DFT (r2SCAN) gives AlTiO3 in R32, No. 155 a maximum magnetic moment on an individual atom of 0.66 Bohr magnetons, a magnetic polarization J of 0.25 T and a lowest energy among non-FM spin configurations, referenced to FM of 34 meV per magnetic atom.
When CoPt3 (Pm-3m) is measured, the ordered moment is 1.64 μB (for Co, polarized neutron diffraction) and the saturation magnetisation is 0.377 T. DFT (r2SCAN) predicts that L12-ordered CoPt3 has a maximum magnetic moment on an individual atom of 2.30 Bohr magnetons, a magnetic polarization J of 0.62 T, a modulus of the electron spin polarization P(EF) of 8 % and a lowest energy among non-FM spin configurations, referenced to FM of 50 meV per magnetic atom.
DFT (r2SCAN) gives MnFeCo2 in Fm-3m a maximum magnetic moment on an individual atom of 3.14 Bohr magnetons, a magnetic polarization J of 2.31 T, a modulus of the electron spin polarization P(EF) of 28 % and a lowest energy among non-FM spin configurations, referenced to FM of 258 meV per magnetic atom.
r2SCAN+rVV10 predicts that (O2)SbF6 in C2/m (remark: the magnetic order is undecided) has a maximum magnetic moment on an individual atom of 0.29 Bohr magnetons, a magnetic polarization J of 0.09 T and a lowest energy among non-FM spin configurations, referenced to FM of 0.0 meV per magnetic atom.
DFT (r2SCAN) predicts that V7MnFe16Ga4Al4 in I4/mmm has a maximum magnetic moment on an individual atom of 2.70 Bohr magnetons, a magnetic polarization J of 0.06 T and a lowest energy among non-FM spin configurations, referenced to FM of 1 meV per magnetic atom.
r2SCAN+U gives BaSrV2O6 in Cmc21, No. 36 a maximum magnetic moment on an individual atom of 0.84 Bohr magnetons, a magnetic polarization J of 0.18 T and a lowest energy among non-FM spin configurations, referenced to FM of 7 meV per magnetic atom.
optB86b-vdW gives HfSBr in R3m, No. 160 (remark: the magnetic order is undecided) a maximum magnetic moment on an individual atom of 0.18 Bohr magnetons, a magnetic polarization J of 0.09 T, a modulus of the electron spin polarization P(EF) of 45 % and a lowest energy among non-FM spin configurations, referenced to FM of 0.0 meV per magnetic atom.
DFT (r2SCAN) predicts that FeNi8 in C2/m, No. 12 has a maximum magnetic moment on an individual atom of 3.11 Bohr magnetons, a magnetic polarization J of 1.06 T, a modulus of the electron spin polarization P(EF) of 65 % and a lowest energy among non-FM spin configurations, referenced to FM of 49 meV per magnetic atom.
hybrid DFT (HSE06) predicts that Sr2Cu7O9 in P2/m, No. 10 has a maximum magnetic moment on an individual atom of 0.69 Bohr magnetons, a magnetic polarization J of 0.00 T and a lowest energy among non-FM spin configurations, referenced to FM of -118.5 meV per magnetic atom.
DFT (r2SCAN) gives Ba2NiO4 in I4/mmm, No. 139 (remark: the magnetic order is undecided) a maximum magnetic moment on an individual atom of 0.70 Bohr magnetons, a magnetic polarization J of 0.09 T, a modulus of the electron spin polarization P(EF) of 65 % and a lowest energy among non-FM spin configurations, referenced to FM of 0.0 meV per magnetic atom.
Experimentally, CoNi (Fm-3m) has an ordered moment of 1.8 μB (for Co, neutron diffraction) and a saturation moment per atom of 1.2 μB (extrapolated to 0 K and infinite field, magnetic induction). DFT (r2SCAN) gives CoNi in Pmma, No. 51 a maximum magnetic moment on an individual atom of 2.04 Bohr magnetons, a magnetic polarization J of 1.45 T, a modulus of the electron spin polarization P(EF) of 52 % and a lowest energy among non-FM spin configurations, referenced to FM of 102 meV per magnetic atom.
Experimentally, NaNiO2 (C2/m) has an ordered moment of 1 μB (monoclinic Jahn-Teller distorted layered structure, powder, for Ni, neutron diffraction). r2SCAN+U gives O'3-sodium nickel oxide in C2/m, No. 12 a maximum magnetic moment on an individual atom of 0.99 Bohr magnetons, a magnetic polarization J of 0.00 T and a lowest energy among non-FM spin configurations, referenced to FM of -4 meV per magnetic atom.
DFT (r2SCAN) predicts that NiCrO2 in C2/m, No. 12 has a maximum magnetic moment on an individual atom of 2.41 Bohr magnetons, a magnetic polarization J of 0.00 T and a lowest energy among non-FM spin configurations, referenced to FM of -31 meV per magnetic atom.
r2SCAN+U gives Cu2PdO3 in Cccm, No. 66 a maximum magnetic moment on an individual atom of 0.63 Bohr magnetons, a magnetic polarization J of 0.00 T and a lowest energy among non-FM spin configurations, referenced to FM of -33.6 meV per magnetic atom.
DFT (r2SCAN) predicts that FeTi6SbO16 in C2/m, No. 12 has a maximum magnetic moment on an individual atom of 3.92 Bohr magnetons, a magnetic polarization J of 0.00 T and a lowest energy among non-FM spin configurations, referenced to FM of -3 meV per magnetic atom.
When MnCO3 (calcite, R-3c) is measured, the ordered moment is 5 μB (for Mn). r2SCAN+U gives MnCO3 (manganese carbonate) in P2/c, No. 13 a maximum magnetic moment on an individual atom of 4.28 Bohr magnetons, a magnetic polarization J of 0.00 T and a lowest energy among non-FM spin configurations, referenced to FM of -8 meV per magnetic atom.
DFT (r2SCAN) predicts that Sr5Mg4NiMn6Pt4O30 in C2/m, No. 12 (remark: the magnetic order is undecided) has a maximum magnetic moment on an individual atom of 2.60 Bohr magnetons, a magnetic polarization J of 0.07 T and a lowest energy among non-FM spin configurations, referenced to FM of 0.0 meV per magnetic atom.
DFT (r2SCAN) gives HoCo2CuB2 in Cmmm, No. 65 (remark: 4f moments left out) a maximum magnetic moment on an individual atom of 0.62 Bohr magnetons, a magnetic polarization J of 0.00 T, a modulus of the electron spin polarization P(EF) of 0.00 % and a lowest energy among non-FM spin configurations, referenced to FM of -14.5 meV per magnetic atom.
DFT (r2SCAN) gives LaRh3O6 in Cmmm, No. 65 a maximum magnetic moment on an individual atom of 0.71 Bohr magnetons, a magnetic polarization J of 0.00 T, a modulus of the electron spin polarization P(EF) of 0.00 % and a lowest energy among non-FM spin configurations, referenced to FM of -8 meV per magnetic atom.
r2SCAN+rVV10 predicts that CoIr2SeS3 in R-3m has a maximum magnetic moment on an individual atom of 2.13 Bohr magnetons, a magnetic polarization J of 0.00 T and a lowest energy among non-FM spin configurations, referenced to FM of -87 meV per magnetic atom.
DFT (r2SCAN) predicts that V4Tc3Ni in Im-3m has a maximum magnetic moment on an individual atom of 0.65 Bohr magnetons, a magnetic polarization J of 0.25 T, a modulus of the electron spin polarization P(EF) of 27 % and a lowest energy among non-FM spin configurations, referenced to FM of -14 meV per magnetic atom.
r2SCAN+U predicts that MnScAsO6 in P312, No. 149 has a maximum magnetic moment on an individual atom of 2.57 Bohr magnetons, a magnetic polarization J of 0.00 T and a lowest energy among non-FM spin configurations, referenced to FM of -4 meV per magnetic atom.
DFT (r2SCAN) predicts that Gd2GeO5 in P21/c (remark: the magnetic order is undecided) has a maximum magnetic moment on an individual atom of 6.86 Bohr magnetons, a magnetic polarization J of 0.00 T and a lowest energy among non-FM spin configurations, referenced to FM of -2 meV per magnetic atom.
r2SCAN+U predicts that Tm2Mo2O7 in P1, No. 1 (remark: 4f moments left out) has a maximum magnetic moment on an individual atom of 1.65 Bohr magnetons, a magnetic polarization J of 0.00 T and a lowest energy among non-FM spin configurations, referenced to FM of -3 meV per magnetic atom.
r2SCAN+U gives NaMn2FeO6 in C2/m, No. 12 (remark: the magnetic order is undecided) a maximum magnetic moment on an individual atom of 3.95 Bohr magnetons, a magnetic polarization J of 0.09 T and a lowest energy among non-FM spin configurations, referenced to FM of -41 meV per magnetic atom.
As measured, CdVO3 (Pnma) has a net moment of 0.2 μB/atom (roughly, at 2 K, by SQUID magnetometry, on a polycrystal). r2SCAN+U gives CdVO3 in Pnma a maximum magnetic moment on an individual atom of 0.73 Bohr magnetons, a magnetic polarization J of 0.17 T and a lowest energy among non-FM spin configurations, referenced to FM of 1 meV per magnetic atom.
DFT (r2SCAN) predicts that PaNiC2 in P4/nmm, No. 129 has a maximum magnetic moment on an individual atom of 0.59 Bohr magnetons, a magnetic polarization J of 0.00 T, a modulus of the electron spin polarization P(EF) of 0.00 % and a lowest energy among non-FM spin configurations, referenced to FM of -6.6 meV per magnetic atom.
DFT (r2SCAN) predicts that MnGe3O8 in Cmmm has a maximum magnetic moment on an individual atom of 2.48 Bohr magnetons, a magnetic polarization J of 0.00 T and a lowest energy among non-FM spin configurations, referenced to FM of -5 meV per magnetic atom.
r2SCAN+rVV10 gives Sc4Mg4O3 in F-43m, No. 216 (remark: the magnetic order is undecided) a maximum magnetic moment on an individual atom of 0.16 Bohr magnetons, a magnetic polarization J of 0.13 T and a modulus of the electron spin polarization P(EF) of 9 %.
DFT (r2SCAN) predicts that MgMnNi4SnGe in F-43m, No. 216 has a maximum magnetic moment on an individual atom of 3.68 Bohr magnetons, a magnetic polarization J of 0.49 T, a modulus of the electron spin polarization P(EF) of 20 % and a lowest energy among non-FM spin configurations, referenced to FM of 19 meV per magnetic atom.
r2SCAN+rVV10 gives MnAlSi in C2/c a maximum magnetic moment on an individual atom of 1.55 Bohr magnetons, a magnetic polarization J of 0.00 T and a lowest energy among non-FM spin configurations, referenced to FM of -228.4 meV per magnetic atom.
When CaFe3Ti4O12 (Im-3) is measured, the ordered moment is 3.78 μB (for Fe, 1.5 K, neutron powder diffraction). r2SCAN+U gives CaFe3Ti4O12 in R3, No. 146 (remark: the magnetic order is undecided) a maximum magnetic moment on an individual atom of 3.43 Bohr magnetons, a magnetic polarization J of 0.67 T and a lowest energy among non-FM spin configurations, referenced to FM of 0.0 meV per magnetic atom.